{"formula": "BaHfIrAl", "sg": "F-43m", "xc": "BEEF-vdW", "remark": "without LO-TO splitting", "highest zone-center phonon [cm⁻¹]": 231}
{"formula": "trigonal Zr3S4Te2", "sg": "No. 156", "xc": "LDA", "remark": "without LO-TO splitting", "highest zone-center phonon [cm⁻¹]": 334}
{"formula": "CuNbGe", "sg": "I4/mmm", "xc": "r2SCAN+SOC", "density of states within about 0.2 eV of the Fermi level [states/eV per atom]": 0.237}
{"formula": "B20 NiSi", "sg": "P213", "case": "-3% biaxial strain in the (001) plane, other dimensions held", "xc": "r2SCAN", "mean distance to the nearest neighbour [Å]": 2.294, "shortest distance from Si to its first shell of neighbours [Å]": 2.294, "longest distance from Si to its first shell of neighbours [Å]": 2.379}
{"formula": "Zr2Ta2CoIrSi4", "sg": "C222", "xc": "MACE-MPA-0 (machine-learned potential)", "bulk modulus [GPa]": 175}
{"formula": "orthorhombic Au2Nb", "sg": "No. 63", "xc": "HSE06", "calculated band gap [eV]": 0.0}
{"formula": "triclinic ordered AgAlSeTe0.5S0.5", "sg": "No. 1", "case": "at p = 2 GPa", "xc": "r2SCAN", "static dielectric constant": 9}
{"formula": "hexagonal SnZr2N", "sg": "No. 194", "xc": "MACE-MPA-0 (machine-learned potential)", "shear modulus (Hill average) [GPa]": 77.65, "Young's modulus (Hill average) [GPa]": 201.4, "elastic constant C11 [GPa]": 265.7, "elastic constant C12 [GPa]": 115.6, "elastic constant C13 [GPa]": 120.7, "elastic constant C33 [GPa]": 242.4}
{"formula": "cubic TaFeF6", "sg": "No. 225", "xc": "PBEsol", "volume [Å³ per atom]": 16}
{"formula": "MnCo2Sn", "sg": "Fm-3m", "case": "+1.5% uniaxial strain along [110]", "xc": "r2SCAN", "magnetic moment [μB per atom]": 1.3, "expt.": "unstrained MnCo2Sn (Fm-3m): saturation moment per atom 1.27 μB (saturation magnetisation)"}
{"formula": "tetragonal YBaSe2F", "sg": "No. 123", "xc": "r2SCAN", "lattice constant a [Å]": 5.588, "lattice constant c [Å]": 4.355, "density [g/cm³]": 4.923, "mean distance to the nearest neighbour [Å]": 2.697, "shortest distance from Y to its first shell of neighbours [Å]": 2.177, "longest distance from Y to its first shell of neighbours [Å]": 2.177}
{"formula": "HfMoNi2Ge4", "sg": "P4mm", "xc": "PET-OMat-S (machine-learned potential)", "remark": "without LO-TO splitting", "highest zone-center phonon [cm⁻¹]": 270}
{"formula": "hexagonal GaRhSc", "sg": "No. 187", "xc": "PBEsol", "elastic constant C13 [GPa]": 68.46, "elastic constant C33 [GPa]": 168.7, "elastic constant C44 [GPa]": 27.73, "Drude plasma energy (mean over directions) [eV]": 4.889, "Drude plasma energy (in the basal plane) [eV]": 5.501, "Drude plasma energy (along c) [eV]": 3.345}
{"formula": "trigonal Ga2FeO4", "sg": "No. 164", "xc": "r2SCAN+rVV10", "remark": "without LO-TO splitting", "highest zone-center phonon [cm⁻¹]": 706}
{"formula": "orthorhombic GaRhS", "sg": "No. 31", "case": "+1% uniaxial strain parallel to [010]", "xc": "PBEsol", "volume [Å³ per atom]": 16}
{"formula": "tetragonal ordered In0.5Ga0.5Sb0.5As0.5", "sg": "No. 129", "xc": "HISS", "volume [Å³ per atom]": 24}
{"formula": "tetragonal ZnLi2F4", "sg": "No. 139", "xc": "B3PW91", "calculated band gap [eV]": 6.9}
{"formula": "monoclinic InCsCl2", "sg": "No. 15", "xc": "PBEsol", "volume [Å³ per atom]": 36}
{"formula": "trigonal Zn2CaSe3", "sg": "No. 156", "xc": "PET-OMat-S (machine-learned potential)", "lowest optical phonon at the zone centre (negative if imaginary) [cm⁻¹]": 24.74}
{"formula": "In2Al2GaP4As", "sg": "Imm2", "xc": "MVS", "hole mass (harmonic mean over directions) [m_e]": 0.384}
{"formula": "YPtP", "sg": "P-6m2", "xc": "PBEsol", "density of states within about 0.2 eV of the Fermi level [states/eV per atom]": 0.387, "mean Fermi velocity [10⁵ m/s]": 5.352}
{"formula": "orthorhombic RuB", "sg": "No. 71", "xc": "r2SCAN+SOC", "density of states within about 0.2 eV of the Fermi level [states/eV per atom]": 0.295, "mean Fermi velocity [10⁵ m/s]": 6.455}
{"formula": "orthorhombic W2VTi", "sg": "No. 65", "xc": "MACE-MPA-0 (machine-learned potential)", "bulk modulus [GPa]": 222}
{"formula": "Mg3Zn2O5", "sg": "R-3m", "xc": "MACE-MPA-0 (machine-learned potential)", "formation energy [eV per atom]": -2.3}